| Compound | Symmetry | Case | experiment | Method | Remark | Result |
|---|---|---|---|---|---|---|
| ZnTe | F-43m | -0.8% uniaxial strain along [111] | unstrained ZnTe (F-43m): volume 28.22 Å³/atom (diffraction) | PET-MAD-S 1.6 (machine-learned potential) | - | V/N 28 Å3/atom |
| ZnRa2SeO6 | Fm-3m, No. 225 | - | - | PET-MAD-S 1.6 (machine-learned potential) | doubtful: the cell is unstable against strain in DFT | shear modulus (VRH average) 71.75 GPa; modulus of elasticity (Hill average) 183.2 GPa; c11 188.7 GPa; c12 111.1 GPa; c44 108.2 GPa; ν_VRH 0.277 |
| CdMgSeS | P1, No. 1 | - | - | r2SCAN+D3(BJ) | - | average high-frequency dielectric constant 5.165; zero-frequency electronic refractive index (directional average) 2.273 |
| CaSe3 | Aea2, No. 41 | - | - | DFT-r2SCAN | - | formation energy per atom -1.0 eV per atom |
| Hf3Co2In3 | P-62m | - | - | MACE-MPA-0 (machine-learned potential) | - | V/N 18 Å3/atom |
| CaSnN2 | I-42d | - | - | DFT-r2SCAN | - | mh* (harmonic average over directions) 0.802 m_e |
| Ge2BiNbO6 | R3, No. 146 | - | - | DFT-HSE06 | - | theoretical energy band gap 2.6 eV |
| Ag5NaAu2 | Cmmm, No. 65 | - | - | DFT-PBEsol | - | S-wave velocity of the polycrystalline material 1.668 km s⁻¹; Debye characteristic temperature from elastic data 217.1 K |